Simulation summary

formula	space group	case	method	remark	result	lab value
hexagonal intermetallic LuNi5	P6/mmm	-	LDA	-	computed energy band gap 0.00 eV	-
hexagonal Ni2SeS	P-6m2	-	LDA	-	V/N 13.4 A^3/atom	-
tetragonal lithium barium nitride (Li4BaN2)	I4_1/amd	-	PBEsol	-	a 3.833 Å; cell parameter along the c axis 28.03 Å; ρ 3.114 g/cm³; average nearest-neighbor distance 2.093 Å; minimum first-shell distance around Li 1.921 Å; longest Li bond length in the first coordination shell 2.253 Å	-
monoclinic SnGe6Si3	Cm	-	r2SCAN+rVV10	-	harmonic mean of the directional hole effective masses 0.111 m_e	-
cubic zinc telluride	F-43m	-	revPBE+D3(BJ)	without LO-TO splitting	maximum zone-center phonon frequency (no LO-TO splitting) 191 cm^-1	highest zone-centre phonon 176.8 cm⁻¹ (inelastic neutron scattering at room temperature)
In2NP	P-4m2	-	vdW-DF-C09	-	V/N 20.6 A^3/atom	-
trigonal aluminum scandium oxide (AlScO3)	P3m1	-	LDA	-	V/N 10.6 A^3/atom	AlScO3 (Pnma): volume 9.30 Å³/atom (293 K, diffraction)
cubic nickel cobalt telluride (NiCo2Te4)	Fd-3m	-	PBE	doubtful: it includes the strain energy of another functional's geometry	ΔE_f -0.20 eV atom⁻¹	-
CoNiTi2O6	R3	+0.5% uniaxial strain along [0001]	PBEsol	doubtful: the gap is so narrow that the bands may be crossed or inverted	computed energy band gap 0.14 eV	-
cubic K3Sb	Fm-3m	-	LDA	-	min. optical phonon freq. at Γ (imag. as negative) 65.44 cm^-1	-
cubic yttrium platinum antimonide	F-43m	-	LDA	-	computed smallest direct gap 0.239 eV	band gap 0.16 eV (high-temperature resistivity)
orthorhombic tin germanide (SnGe)	Pmma	-1.6% [100] uniaxial strain	PBEsol	doubtful	mean density of states in a window of roughly ±0.2 eV centred on E_F 0.101 states/eV per atom	-